DFT results

crystal & space group & system & functional & remark & result & experimental value \\
\hline
NaAlSi (sodium aluminum silicide) & P4/nmm & ε_biax = -2% in the (001) plane & DFT-PBEsol & doubtful & resistivity ρ at 300 K 126.3 micro-ohm cm & unstrained NaAlSi (anti-PbFCl type, tetragonal, P4/nmm): resistivity = 900 μΩ cm (single crystal, in the basal plane, 300 K, four-terminal resistivity) \\
ordered Cd0.5Hg0.5S0.5Se0.5 & P3m1 & - & PET-OMAD-S (machine-learned potential) & - & formation energy -0.39 eV/atom & - \\
PtS & P42/mmc & - & DFT-r2SCAN & - & volume per atom 18.7 Å³ per atom & volume = 18.36 Å³/atom (diffraction) \\
cubic BP & - & - & PBE0 & - & computed E_gap 2.80 eV & band gap = 2.0 eV (298 K) \\